Simulation summary

formula	symmetry	case	theory	remark	result	observed
HfTaNbC3	I4mm	neutral Hf-on-Nb antisite, 30-atom cell	LDA	-	density of states within about 0.4 eV of the Fermi level 0.300 states/eV per atom	-
HfZr2WO8	P-4m2	-	r2SCAN+D3(BJ)	-	formation energy -3.19 eV/atom	-
Ag5CuSn2	Pm	Li substituting for Ag (site 1 of 5), 1 in 20	r2SCAN	-	density of states within about 0.4 eV of the Fermi level 0.254 states/eV per atom	-
zinc blende AlP	-	neutral phosphorus-site vacancy (V(P)), supercell of 54 atoms, under aluminum-rich conditions	PBE+D3	doubtful: it includes the strain energy of another functional's geometry	formation energy 3.03 eV	-
rock salt CdO	-	-	HSE06	doubtful: the step to a band edge, which was taken from another method's bands, may not hold here	computed band gap 0.77 eV	optical gap = 2.1 eV (mostly optical values, may exceed electronic gap)
Hf2SnS3O3	-	sheet	HSE06@PBE	-	computed band gap 2.14 eV	-
SnPtS2Se2	P3m1	-	mBJ	-	computed widest gap near the Fermi level 0.638 eV; computed gap between filled and empty levels 0.638 eV	-
ordered Mg0.25Zn0.75O	#6	neutral zinc-site vacancy (V(Zn)) (site 1 of 3), 32 atoms per supercell	PBE	-	net spin moment of the cell 2 μB; largest spin moment on one atom 0.268 μB	-
NiO	#166	copper dopant on a nickel site (Cu(Ni)), 1 out of 14	PBE0	doubtful	computed widest gap near the Fermi level 3.088 eV; computed gap between filled and empty levels 3.088 eV	undoped NiO (R-3m): band gap = 4.0 eV (powder, O K-edge x-ray emission and absorption)
AlCu	#166	-	PBE	-	lattice constant a 2.783 Å; lattice constant c 12.34 Å	-
1T-PtSe2	-	2D form, layer count 1	LDA	-	ionization energy 5.89 eV	-
ordered Zr0.25Ti0.75O2	#3	-	r2SCAN	-	computed widest gap near the Fermi level 3.200 eV; computed gap between filled and empty levels 3.200 eV	-